revPBE predicts that PdSeS(010) surface (Pca21) (film thickness 11.4 Å) has a valence band maximum below the vacuum level of 5.1 eV.
revPBE gives the (100) surface of ZrAgZnC2 (I-4m2) (6.1 Å film) (remark: doubtful: it includes the strain energy of another functional's geometry) a surface energy per unit area of 0.8 J m-2.
r2SCAN meta-GGA gives C substituting for N (C_{N}) in GaN (I-4m2) (doped at 1 in 16, biaxially strained by -2.4% in the (001) plane) (remark: doubtful: the moment doesn't fit the electron count, so bands are partly filled on this k-mesh) a total magnetic moment per cell of 0.750 μ_B and a maximum local spin moment of 0.179 μ_B.
As measured, TlInS2 (layered, C2/c) has a smallest direct gap of 2.58 eV (10 K, absorption and reflection spectroscopy). HSE06@PBE gives TlSe-type TlInS2 a calculated lowest direct bandgap of 1.422 eV.
r2SCAN meta-GGA predicts that B6N5P (R3) has a cell parameter a of 4.629 Å and a lattice constant c of 13.29 Å.
revPBE gives a nanosheet of PbI2 an electron affinity (EA) of 3.7 eV.
PBE0 gives Br substituting for Te (Br_{Te}) (site 3 of 3) in SnPtS2Te2 (Cm) (on 1 of 8 sublattice sites) (remark: doubtful: the step to a band edge, which was taken from another method's bands, may not hold here) a calculated energy separation between the highest filled and lowest empty states of 0.000 eV.
DFT (PBE) predicts that VO2(010) surface (Pnma) (film thickness 7.7 Å) has a maximum local spin moment of 1.203 μ_B.